{"compound": "rutile niobium dioxide", "method": "DFT-PBEsol", "DOS within ~0.2 eV of EF [states/eV per atom]": 0.499, "ΔE relative to I41/a [meV atom⁻¹]": 30.79}
{"compound": "Ir3AgCu2", "space_group": "P3m1", "system": "-0.5% biaxial strain in the (10-10) plane", "method": "r2SCAN-L", "DOS within ~0.2 eV of EF [states/eV per atom]": 0.837}
{"compound": "rhombohedral WAu4", "space_group": "R-3m", "method": "EAM (force field)", "remark": "without LO-TO splitting", "highest Γ-point phonon frequency [cm-1]": 135}
{"compound": "monoclinic C20H8N2S4", "space_group": "P21/c", "system": "2 GPa", "method": "HSE06+D3", "mean atomic volume [Å3/atom]": 10.7, "experiment": "C20H8N2S4 (P21/c) at ambient pressure: volume 11.75 Å³/atom (173 K, diffraction)"}
{"compound": "monoclinic AgAu7CuSn2", "space_group": "Cm", "method": "DFT-r2SCAN", "shortest Ag–neighbor distance in the first coordination shell [Å]": 2.807, "longest Ag–neighbour distance in the first coordination sphere [Å]": 3.403}
{"compound": "tetragonal Ca5Au4Cd", "space_group": "P4/mmm", "method": "DFT-r2SCAN", "ρ_calc [g/cm3]": 7.511, "average nearest-neighbor distance ⟨dNN⟩ [Å]": 3.136, "unit cell dimension a [Å]": 3.654, "c [Å]": 18.23, "average distance from the Cd site to its 14 nearest neighbors [Å]": 3.462}
{"compound": "orthorhombic Ag2SnSiTe4", "space_group": "Ama2", "method": "optPBE-vdW", "remark": "doubtful: it includes the strain energy of another functional's geometry", "E − E(Fmm2 ordering) [meV atom⁻¹]": 69.00}
{"compound": "triclinic C4H12I4N2", "space_group": "P-1", "system": "3 GPa", "method": "rVV10", "mean atomic volume [Å3/atom]": 12.5, "experiment": "C4H12I4N2 (P-1) at ambient pressure: volume 14.31 Å³/atom (85 K, diffraction)"}
{"compound": "tetragonal VMnGa", "space_group": "I4mm", "method": "DFT-PBEsol", "elastic stiffness coefficient c13 [GPa]": 143.9, "elastic stiffness coefficient c33 [GPa]": 285.5, "elastic stiffness coefficient c44 [GPa]": 93.69, "Poisson's ratio (Hill)": 0.297, "vL (polycrystal) [km s⁻¹]": 6.421, "transverse elastic wave velocity in the polycrystal [km s⁻¹]": 3.448}
{"compound": "monoclinic LuIn2BiTe4", "space_group": "P2/m", "system": "constrained to the LaIn2BiTe4 lattice", "method": "DFT-PBEsol", "remark": "doubtful: differences from other cells or methods may come from unequal k-meshes, smearings or other settings", "bulk modulus K [GPa]": 28}
{"compound": "orthorhombic ScInO3", "space_group": "Pmn21", "method": "TASK", "calculated smallest direct gap [eV]": 4.015}
{"compound": "Mg4Pd3Cd", "space_group": "R-3m", "method": "DFT-HSE06", "calculated bandgap energy [eV]": 0.00}
{"compound": "orthorhombic YAuOS", "space_group": "Cmme", "method": "DFT-r2SCAN", "calculated bandgap energy [eV]": 0.78}
{"compound": "trigonal BaSrRh2O6", "space_group": "P3m1", "method": "SevenNet-l3i5 (machine-learned potential)", "heat of formation [eV per atom]": -1.60}
{"compound": "monoclinic Ga5AlAs2Sb4", "space_group": "C2", "method": "PBEsol0", "calculated smallest direct gap [eV]": 1.427}
{"compound": "rhombohedral Pb2CdSnS4", "space_group": "R-3m", "method": "BEEF-vdW", "heat of formation [eV per atom]": -0.57}
{"compound": "Ge4Sn2S3Te3", "space_group": "P3m1", "method": "DFT-PBEsol", "mean atomic volume [Å3/atom]": 24.1}
{"compound": "orthorhombic MnCo2Pd5", "space_group": "Cmmm", "method": "SevenNet-0 (machine-learned potential)", "lowest zone-centre optic mode frequency (negative when imaginary) [cm-1]": -47.69}
{"compound": "NaCl-type mercury telluride", "system": "2 GPa", "method": "MACE-MPA-0 (machine-learned potential)", "mean atomic volume [Å3/atom]": 28.3, "experiment": "HgTe (F-43m) at ambient pressure: volume 33.85 Å³/atom (diffraction)"}
{"compound": "Ga4Se3S2", "space_group": "C2/m", "method": "DFT (LDA)", "DOS within ~0.2 eV of EF [states/eV per atom]": 0.200}
{"compound": "hexagonal SrMgGa4", "space_group": "P6/mmm", "method": "DFT-r2SCAN", "calculated bandgap energy [eV]": 0.00}
{"compound": "Pd2CrTe4", "space_group": "C2/m", "system": "spins up-down-up-down", "method": "DFT-PBEsol", "net magnetic moment μ [μB/atom]": 0.00}
{"compound": "Hf7Co6", "space_group": "R-3m", "method": "DFT-PBEsol", "DOS within ~0.4 eV of EF [states/eV per atom]": 0.966}
{"compound": "trigonal C2H5NO2", "space_group": "P31", "system": "4 GPa", "method": "revM06", "calculated bandgap energy [eV]": 8.95, "experiment": "C2H5NO2 (P31) at ambient pressure: optical gap 4.86 eV (UV-vis transmission)"}